Computed values

AgCo2Cu(010) surface (space group No. 8), film thickness 5.2 Å; GGA-PBEsol; average distance from each atom to its closest neighbor 2.360 Å; film thickness measured between the outermost atomic centers 4.204 Å; minimum nearest-neighbour distance 2.254 Å
Pd3Rb2Te4 (space group No. 70); GGA-PBE; unit-cell parameter a 6.909 Å; b-axis lattice constant 11.99 Å; c lattice constant 28.91 Å; ρ 5.552 g/cc; average distance from each atom to its closest neighbor 2.940 Å; avg. distance from Rb to its 15 NNs 4.005 Å
GePd6Si2(10-10) surface (space group No. 189), film thickness 22.7 Å; optB88-vdW; calculated Eg 0.00 eV
rock-salt NbC (space group Fm-3m), (110) surface, 6.3 Å film; GGA-PBEsol; DOS near EF (about ±0.2 eV) 0.409 states/eV per atom
NaLiTa2O6 (space group R3); revPBE (remark: doubtful: it includes the strain energy of another functional's geometry); formation energy -2.59 eV per atom
ordered GaSe0.625S0.375, two-dimensional crystal; HSE03 (remark: doubtful); IP 6.31 eV
Ge4NbTi(010) surface (space group No. 38), film thickness 5.6 Å; MACE-MPA-0 (machine-learned potential); surface formation energy 1.66 J/m^2
AsIr2S2Sb(001) surface (space group No. 4), film thickness 11.8 Å; GGA-PBEsol; conduction band minimum below the vacuum level 4.60 eV
Hf3Sb(0001) surface (space group No. 194), film thickness 5.1 Å; PBE+rVV10L; DOS near EF (about ±0.2 eV) 1.152 states/eV per atom
Se7TaTeV (space group No. 1); TPSS (remark: doubtful: it includes the strain energy of another functional's geometry); TaVTe8–TaVSe8 mixing energy (P422 endmembers as reference) -0.053 meV/atom
N2SiZn(11-20) surface (space group No. 160), film thickness 9.2 Å; GGA-PBE; calculated Eg (direct) 1.188 eV
HfTiO4 (space group Pmc21), Ta substituting for Hf, 1 in 4; AM05 (remark: doubtful: the moment doesn't fit the electron count, so bands are partly filled on this k-mesh); calculated widest band gap in the vicinity of the Fermi level 3.042 eV; calculated energy gap between occupied and unoccupied states 0.000 eV [experiment: HfTiO4 (orthorhombic, Pbcn): optical gap 3.42 eV (film, annealed, indirect allowed transition, XPS Hf:Ti 0.38:0.62, optical absorption)]
Sn3SiGeC3 (space group P3m1); PET-OMat-S (machine-learned potential); formation energy 0.44 eV per atom
ordered W0.5Mo0.5Te2 (space group No. 51), two-dimensional crystal, thickness of 2 layers; r²SCAN+rVV10; conduction band minimum below the vacuum level 3.83 eV
triclinic CaGe2O5; GGA-PBE; unit-cell parameter a 5.520 Å; b-axis lattice constant 5.595 Å; c lattice constant 6.985 Å [experiment: c = 6.862 Å (powder X-ray diffraction, on the paper's own axes)]
ordered SnS0.75Se1.25 (space group No. 6), point defect As_{S} (site 1 of 3), 1 of 6 replaced; PBE+D3(BJ) (remark: doubtful); substitution energy 1.47 eV